Calculated properties

HSE06+D3(BJ) predicts that As substituting for S in Zr5S2Se8 (space group P-1) (1 in 4) has a computed maximum gap around the Fermi energy of 0.639 eV and a computed energy gap between occupied and unoccupied states of 0.000 eV. HSE06 hybrid DFT predicts that Sb substituting for C in CuBC4N4 (space group P-43m) (1 in 16) (remark: doubtful: a hybrid seldom loses a moment, so this one has probably kept a false state from its start) has a computed maximum gap around the Fermi energy of 1.706 eV, a computed energy gap between occupied and unoccupied states of 0.000 eV, a net spin magnetization integrated over the cell of 0.000 μB and a highest spin magnetic moment among all atomic sites of 0.001 μB. DSH predicts that double perovskite Sr2AlNbO6 has a computed maximum gap around the Fermi energy of 5.797 eV and a computed energy gap between occupied and unoccupied states of 5.797 eV. TASK gives Te_W (6-fold site) in La2W2O9 (space group P-1, triclinic) (1/4 substitution) a computed maximum gap around the Fermi energy of 3.975 eV and a computed energy gap between occupied and unoccupied states of 3.975 eV. HSE06 hybrid DFT predicts that S_Cl (next to 1 V) in K2VCl3F (space group Immm, orthorhombic) (1/15 substitution) (remark: not the ground state) has a computed maximum gap around the Fermi energy of 2.038 eV, a computed energy gap between occupied and unoccupied states of 2.038 eV, a net spin magnetization integrated over the cell of 14 μB and a highest spin magnetic moment among all atomic sites of 2.395 μB. mTASK predicts that Si_P (site 4 of 4) in Ga6AlP7 (space group Imm2, orthorhombic) (1/14 substitution) has a computed maximum gap around the Fermi energy of 1.988 eV and a computed energy gap between occupied and unoccupied states of 0.000 eV. BEEF-vdW gives a neutral Te-on-Cd antisite (site 4 of 4) in Cd4Zn4S7Te (space group Pm) (32-atom cell) a computed maximum gap around the Fermi energy of 0.664 eV and a computed energy gap between occupied and unoccupied states of 0.664 eV. r2SCANh predicts that Ca_Ba (site 2 of 2) in Ba3ZrFe2O9 (space group P-3m1, trigonal) (1/9 substitution) (remark: doubtful: the cells may differ in a second way, such as a distortion that only some of them made, so their differences needn't come from the stated change) has a computed maximum gap around the Fermi energy of 1.122 eV, a computed energy gap between occupied and unoccupied states of 1.122 eV and a highest spin magnetic moment among all atomic sites of 3.943 μB. r2SCAN meta-GGA gives Te_Mg in spinel Mg2GeO4 (1/16 substitution) a computed maximum gap around the Fermi energy of 2.220 eV and a computed energy gap between occupied and unoccupied states of 1.179 eV. Experimentally, Mg2GeO4 (spinel, Fd-3m) has an optical gap of 5.1 eV (film, spectroscopic ellipsometry). HSE06 hybrid DFT predicts that Cl substituting for F (6-fold site) in K2ZnF4 (space group I4/mmm) (1 in 20) has a computed maximum gap around the Fermi energy of 6.315 eV and a computed energy gap between occupied and unoccupied states of 6.315 eV. sX-LDA predicts that CdHgZn4S6 (space group P3m1) has a computed maximum gap around the Fermi energy of 1.621 eV and a computed energy gap between occupied and unoccupied states of 1.621 eV. HSE06 hybrid DFT gives In2Ga2BAs5 (space group I-4m2, tetragonal) a computed maximum gap around the Fermi energy of 0.557 eV and a computed energy gap between occupied and unoccupied states of 0.557 eV. DD-r2SCANH gives P_N (site 1 of 4) in GaAl2N3 (space group C2/m, monoclinic) (1/18 substitution) a computed maximum gap around the Fermi energy of 3.420 eV and a computed energy gap between occupied and unoccupied states of 3.420 eV. Experimentally, GaAl2N3 (alloy, P63mc) has a band gap of 4.87 eV (film, optical transmittance and reflectance). HSE12s predicts that rhenium on the tin site in stannite copper zinc tin sulphide (sublattice concentration 1/5) has a computed maximum gap around the Fermi energy of 1.240 eV, a computed energy gap between occupied and unoccupied states of 1.240 eV, a net spin magnetization integrated over the cell of 1 μB and a highest spin magnetic moment among all atomic sites of 0.585 μB. HSE06 hybrid DFT gives Zn2SSe (space group Pm, monoclinic) a computed maximum gap around the Fermi energy of 2.758 eV and a computed energy gap between occupied and unoccupied states of 2.758 eV. HSE06 hybrid DFT predicts that InGa7P5As3 (space group Pm) has a computed maximum gap around the Fermi energy of 1.744 eV and a computed energy gap between occupied and unoccupied states of 1.744 eV.